orthorhombic NaAlF4 (sodium aluminum fluoride) in #63
functional: HSE
calculated direct band gap: 9.39 eV

tetragonal Zn3PF3 in #107
functional: HSE
calculated direct band gap: 3.91 eV

cubic LiAgRa2F6 (lithium silver radium fluoride) in #225
functional: r2SCAN+rVV10
calculated direct band gap: 3.18 eV

orthorhombic AcGaGeO5 in #55
functional: r²SCAN
calculated direct band gap: 3.54 eV

tetragonal AlSbO4 in #82
functional: HSE
calculated direct band gap: 5.23 eV

tetragonal ZnGa2O4 (zinc gallium oxide) in #122
functional: HSE
calculated direct band gap: 3.79 eV

trigonal MgSb2O6 in #162
functional: HSE
calculated direct band gap: 4.31 eV
observed: MgSb2O6 (P42/mnm): band gap = 4.05 eV (powder, UV-vis diffuse reflectance)

monoclinic K3SnS3 (potassium tin sulfide) in #12
functional: HSE
calculated direct band gap: 3.19 eV

RbPS2Cl2 in C2/c
functional: HSE
calculated direct band gap: 3.38 eV

Rb2CuAlSb2 in Pmmn
functional: HSE
calculated direct band gap: 0.69 eV

KLi2Sb in Pmmn
functional: HSE
calculated direct band gap: 1.54 eV

orthorhombic HgZn3Se4 (mercury zinc selenide) in #25
functional: HSE
calculated direct band gap: 1.53 eV
calculated band gap including spin-orbit coupling: 1.44 eV

HgCrO4 in Cmcm
functional: r2SCAN+rVV10
calculated direct band gap: 1.71 eV

Tl2Cu2ThTe4 in C2/m
functional: HSE
calculated direct band gap: 1.04 eV

trigonal Mo2AsTeSe3 in #164
functional: HSE
calculated direct band gap: 1.53 eV

tetragonal SbOF3 in #136
functional: HSE
calculated direct band gap: 4.41 eV